Calculated properties

PBEsol+D3(BJ) predicts that tetragonal Al₈Ge [I4/mmm] (remark: doubtful: it includes the strain energy of another functional's geometry) has a ΔH_f of 0.02 eV atom⁻¹.
r2SCAN gives orthorhombic In₂Al₂As₃Bi [Amm2] a lowest Γ-point phonon frequency excluding acoustic modes (imaginary reported as negative) of 26.43 cm⁻¹, a directionally averaged lattice thermal conductivity κ_L at 300 K of 10.97 W/(m K) and a mean phonon thermal conductivity κ_ph at 300 K, excluding phonon-isotope scattering of 10.98 W/(m K).
r2SCAN gives trigonal Cs₂TiF₆ [P3̄m1] a lowest Γ-point phonon frequency excluding acoustic modes (imaginary reported as negative) of 58.50 cm⁻¹, a directionally averaged lattice thermal conductivity κ_L at 300 K of 0.978 W/(m K), a κ_ph(300 K) perpendicular to the c axis of 1.080 W/(m K), a c-axis phonon thermal conductivity κ_ph at T = 300 K of 0.772 W/(m K) and a mean phonon thermal conductivity κ_ph at 300 K, excluding phonon-isotope scattering of 0.979 W/(m K).
PBEsol predicts that SnSi3O8 [P1] has a mass density of 2.620 g/cm³, a mean nearest-neighbour (NN) spacing of 1.650 Å, an a of 5.063 Å, a b-axis lattice constant of 6.713 Å, a cell parameter along the c axis of 7.061 Å and an average distance between Sn and its 4 nearest neighbours of 1.930 Å.
r2SCAN gives hexagonal SiGe [P6̄m2] an energy relative to zinc blende of 10.01 meV per atom.
In experiments on LaCuGa3 (I4mm), the volume is 19.17 Å³/atom (293 K, diffraction). MACE-MPA-0 (machine-learned potential) gives orthorhombic LaCuGa₃ [Fmm2] a cell volume per atom of 19.6 Å³ per atom.
HSE06+BSE predicts that monoclinic CsRbK₂I₄ [P2/m] (4 GPa) has a real part of the complex refractive index at 589 nm with excitonic effects of 2.017.
PBEsol predicts that monoclinic Sc₄TiO₈ [C2/m] (-0.75% equibiaxial strain in (010)) has a lowest Γ-point phonon frequency excluding acoustic modes (imaginary reported as negative) of -196.6 cm⁻¹, an average high-frequency dielectric constant of 4.885 and a direction-averaged n(0) of 2.210.
rSCAN predicts that SrCu2SiS4 [I-42m] (remark: doubtful: it includes the strain energy of another functional's geometry) has a ΔH_f of -1.04 eV atom⁻¹.
r2SCAN gives tetragonal Pb₂CrO₄ [I4/mmm] a lowest Γ-point phonon frequency excluding acoustic modes (imaginary reported as negative) of -59.29 cm⁻¹.
PBEsol predicts that Ba4Si3O10 [I4/mmm] has a cell volume per atom of 12.0 Å³ per atom.
HSE06 predicts that trigonal Ga₄NP₂Sb [P3m1] (-2% uniaxial strain parallel to [11̄00]) has a D(E) averaged from about 0.2 eV below to about 0.2 eV above E_F of 0.055 states/eV per atom, a ΔE vs. the undeformed cell of 2.407 meV per atom and a uniaxial stress σ (positive in tension) of -2.201 GPa.
r2SCAN+SOC predicts that alpha′-Ag3In [Pm-3m] has a calculated electronic band gap of 0.00 eV.
LDA gives L12 ZrAl₃ [Pm3̄m] (6 GPa) (remark: without LO-TO splitting) a highest optical phonon frequency at Γ of 360 cm⁻¹.
r2SCAN+D4 predicts that Ra4SO3 [C2/m] has a ΔE_mix vs. P63/mmc RaO and P63/mmc RaS of 90.50 meV per atom.
SevenNet-0 (machine-learned potential) gives rhombohedral Zn₅Pb [R32] a ΔH_f of 0.11 eV atom⁻¹.
r2SCAN gives rhombohedral Al₂AsSb [R3m] (+1% uniaxial strain parallel to [112̄0]) a ΔE vs. the undeformed cell of 0.776 meV per atom and a uniaxial stress σ (positive in tension) of 0.953 GPa.
r2SCAN gives orthorhombic MgY₂Rh₂ [Immm] (6 GPa) an a of 4.142 Å, a b-axis lattice constant of 5.857 Å, a cell parameter along the c axis of 8.115 Å, a mass density of 6.881 g/cm³, a mean nearest-neighbour (NN) spacing of 2.715 Å and a shortest Rh–X distance (X in the first shell) of 2.602 Å.
r2SCAN predicts that orthorhombic Ba₄Se₂STe [Pmmm] has a hole effective mass (harmonic mean over directions) of 0.553 m_e, a maximum phonon frequency at Γ (simulation cell) of 184.8 cm⁻¹ and a ΔE_mix vs. Pmmm Ba₄Se₃Te and Pmmm Ba₄S₃Te of -4.696 meV per atom.
MACE-MPA-0 (machine-learned potential) predicts that NbCo3Si4 [R3] has a ΔH_f of -0.43 eV atom⁻¹.
HSE06 gives Pb3CdSe3Te [R3m] a cell volume per atom of 28.9 Å³ per atom.
r2SCAN predicts that triclinic BeCdGeS₃O [P1] (+2% equibiaxial strain in (010)) has a total (electronic + ionic) dielectric constant of 9.4.
HSE06 predicts that tetragonal HfZrInAl [P4mm] has a calculated electronic band gap of 0.00 eV.
MS-B86bl gives triclinic Sr₂LaRuO₆ [P1̄] (remark: not the ground state) a cell volume per atom of 15.1 Å³ per atom.